C6H16F6N2OTi (P-1): theory against experiment

Volume
- calculated, r²SCAN+rVV10: 8.04 Å³/atom
- lab: 8.62 Å³/atom (293 K, diffraction)